{"compound": "Zn4InGaO7", "space_group": "P6_3/mmc, #194", "experiment": "Zn4InGaO7 (amorphous): optical gap 2.85 eV (298 K, nominal target composition, film Zn content differs, Tauc plot)", "method": "HSE03", "calculated bandgap [eV]": 2.40}
{"compound": "ordered ZnSe0.5Te0.5", "space_group": "P3m1, #156", "system": "-1.2% strain applied along the [0001] axis", "experiment": "unstrained ZnSe0.5Te0.5 (alloy, F-43m): band gap 2.12 eV", "method": "HSE06@PBE", "calculated bandgap [eV]": 1.38}
{"compound": "ordered In0.5Ga0.5N", "space_group": "P3m1, #156", "experiment": "In0.5Ga0.5N (alloy, wurtzite, P63mc): band gap 1.75 eV (film, 295 K, optical absorption)", "method": "GW (G0W0 from LDA)", "calculated bandgap [eV]": 1.01}
{"compound": "YGaO3", "space_group": "C2/m", "method": "HSE06@PBE", "calculated bandgap [eV]": 5.06}
{"compound": "Li2YBiS4", "space_group": "C2/m, #12", "method": "WC", "calculated bandgap [eV]": 1.93}
{"compound": "Ga3Al3PSb5", "space_group": "P3m1, #156", "method": "GGA-PBEsol", "calculated bandgap [eV]": 0.00}
{"compound": "ordered Mo0.5W0.5S2", "space_group": "P-6m2, #187", "system": "(0001) biaxial strain, ε = +1%", "experiment": "unstrained Mo0.5W0.5S2 (alloy, P63/mmc): band gap 1.4 eV (photoluminescence at ambient conditions)", "method": "GFN1-xTB (tight binding)", "remark": "doubtful: it relaxed to a cell whose proportions differ from the given one's by over 8%", "calculated bandgap [eV]": 0.73}
{"compound": "ordered InTe0.5S0.5", "space_group": "Pmn2_1, #31", "method": "GGA-PBE", "calculated bandgap [eV]": 1.10}